DFT results

Task: estimate the LAK result for Rb2RuBr6 (Fm-3m).
Answer: net moment 0.22 μB/atom

Task: estimate the r²SCAN result for LuB6 (Pm-3m, no. 221) (remark: without LO-TO splitting).
Answer: top optical phonon 1390 cm-1

Q: What does optB88-vdW give for Ti2S2SeTe (P3m1)?
A: The volume is 22.1 Å³/atom.

Task: estimate the BLYP result for ScRhZn4 (F-43m) (remark: without LO-TO splitting).
Answer: top optical phonon 328 cm-1

Task: estimate the HSE result for AgLi2SO4F (P-42m, no. 111).
Answer: volume 12.0 Å³/atom

Q: What does r²SCAN give for ZnRhSc2 (P4/mmm, no. 123)?
A: The phonon-limited resistivity at 300 K is 16.0 μΩ cm.

Q: What does r²SCAN give for MgAgP (P4/nmm)?
A: The density is 5.128 g/cm³, the mean distance to the nearest neighbour is 2.613 Å, the lattice constant a is 3.957 Å, the lattice constant c is 6.746 Å and the mean distance from the Ag site to its 12 nearest neighbours is 2.856 Å.

Q: What does HSE give for Ga2Si2O7 (C2/m, no. 12)?
A: The calculated band gap is 5.74 eV.

Task: estimate the PET-OMat-S (machine-learned potential) result for NbGaO4 (I-4, no. 82).
Answer: volume 25.9 Å³/atom
Measurements on NbGaO4 (C2) find a volume of 12.59 Å³/atom (diffraction).

Task: estimate the r²SCAN result for GaB2P3 (P3m1, no. 156) (remark: without LO-TO splitting).
Answer: top optical phonon 766 cm-1

Task: estimate the PET-MAD-S 1.6 (machine-learned potential) result for ScRhZnAu (Pmmm).
Answer: energy of formation -0.70 eV/atom

Q: What does optB88-vdW give for Zn2Au8ScHf (P-1, no. 2) (remark: doubtful: it includes the strain energy of another functional's geometry)?
A: The energy of formation is -0.47 eV/atom.

Task: estimate the optB86b-vdW result for In2Ga2SSe3 (Pm).
Answer: hole mass (harmonic mean over directions) 0.232 m_e

Q: What does r²SCAN give for Al4YSr (F-43m, no. 216) (+1% biaxial strain parallel to (110))?
A: The volume is 21.9 Å³/atom.

Task: estimate the HSE result for SnAu2Ba2 (Immm, no. 71) (+3% biaxial strain parallel to (100)) (remark: doubtful).
Answer: energy relative to the unstrained cell 9.610 meV/atom

Q: What does r²SCAN give for SrBaAg2Sb2 (P-4m2, no. 115)?
A: The hole mass (harmonic mean over directions) is 0.320 m_e.